- alpha-zirconium nitride chloride, nanosheet, 1-layer-thick film: r2SCAN+D3(BJ) calculated bandgap 2.27 eV [experiment: bulk ZrNCl (R-3m): band gap 3.0 eV]
- monoclinic ordered Sn₀.₇₅Ge₀.₂₅C (Cm, No. 8): PBEsol (remark: doubtful: it relaxed to a cell whose proportions differ from the given one's by over 8%) calculated bandgap 0.00 eV
- (101)-oriented tetragonal Au1 Ca4 Pt1 surface (P4/mmm, No. 123), slab thickness = 12.1 Å: r2SCAN calculated bandgap 0.00 eV
- (112̄0)-oriented rhombohedral As1 Ca1 H1 Zn1 surface (R3̄m, No. 166), slab thickness = 4.1 Å: PBEsol calculated bandgap 1.77 eV
- (100)-oriented monoclinic Mo2 Nb6 Ta1 surface (C2/m, No. 12), slab thickness = 14.6 Å: r2SCAN+SOC calculated bandgap 0.00 eV
- Sn1 Zr8, (110) surface slab, film thickness ~14 Å, {100}-oriented with respect to the parent cubic axes, Hf in place of the outermost Zr: HSE06 calculated bandgap 0.00 eV
- orthorhombic Co2 Nb1 Sb2 Sc1 (Pmn2₁, No. 31): LDA calculated bandgap 0.81 eV
- tetragonal actinium oxybromide (P4/nmm, No. 129): PBEsol calculated bandgap 3.95 eV
- (101̄0)-oriented trigonal C1 N2 Nb2 Zr1 surface (P3̄m1, No. 164), slab thickness = 8.2 Å: TM calculated bandgap 0.00 eV
- (110)-oriented monoclinic Bi3 Sb1 Sc4 surface (P2/c, No. 13), slab thickness = 10.6 Å: HISS (remark: doubtful) calculated bandgap 0.34 eV
- Pd2Zn5 (P4/mbm), (100) surface, 8.7 Å film: HSE06 calculated bandgap 0.00 eV
- hexagonal Al2 Ca1 Pt3 (P6/mmm, No. 191): HSE06 calculated bandgap 0.00 eV
- Mn2CoO6 (C2/m), sheet, 1 layer: HSE06+D3(BJ) (remark: not the ground state) calculated bandgap 2.92 eV
- (101̄0)-oriented rhombohedral Mo4 Nb1 Ru2 Ti1 surface (R3̄m, No. 166), slab thickness = 5.1 Å: HSE06 calculated bandgap 0.00 eV
- monoclinic Mo2 S7 Se3 W3 (Cm, No. 8), nanosheet, layer count 2: LDA calculated bandgap 1.00 eV
- TaTiP2 (Pc): HSE06 calculated bandgap 0.00 eV
- (100)-oriented tetragonal C1 Ge1 Si1 surface (I4̄m2, No. 119), slab thickness = 10.0 Å: r2SCAN+D3(BJ) calculated bandgap 0.00 eV
- (010)-oriented monoclinic Ba4 I4 Te1 surface (C2/m, No. 12), slab thickness = 7.3 Å: HSE06 calculated bandgap 0.00 eV
- monoclinic As2 Cs1 O8 Ta1 (C2/m, No. 12): PBEsol calculated bandgap 3.01 eV
- AlIn3Ga4P6Sb2 (Pm): HSE06 calculated bandgap 0.41 eV
- (110)-oriented tetragonal Ge1 Rh2 Zn1 surface (P4/mmm, No. 123), slab thickness = 8.5 Å: LDA calculated bandgap 0.00 eV
- (112̄0)-oriented rhombohedral La1 Rb1 S2 surface (R3̄m, No. 166), slab thickness = 8.5 Å: r2SCAN+D4 calculated bandgap 2.95 eV [experiment: La1 Rb1 S2 (R-3m): band gap 3.84 eV (doped, band edge in photoluminescence excitation)]
- (100)-oriented tetragonal Ge1 In4 S3 surface (I4/mmm, No. 139), slab thickness = 8.4 Å: HSE06 calculated bandgap 0.00 eV
- (100)-oriented tetragonal Ir1 La1 Sn3 surface (I4mm, No. 107), slab thickness = 11.9 Å: optB88-vdW calculated bandgap 0.00 eV